- ordered Sn0.5Ge0.5Se (R-3m): optB88-vdW calculated Eg 0.0 eV
- MnP-type PdSi (Pnma), +1.5% uniaxial strain along [010]: r²SCAN unit-cell edge length a 5.556 Å, lattice parameter b 3.517 Å, c-axis lattice parameter 6.084 Å, D_calc 7.515 g/cc, mean NN distance 2.434 Å, shortest Pd–neighbor distance in the first coordination shell 2.434 Å; vs lab value: PdSi (Pnma): a = 5.65, b = 3.4, c = 6.15 Å (powder, X-ray diffraction, on the paper's own axes); unstrained PdSi (Pnma): density 7.69 g/cm³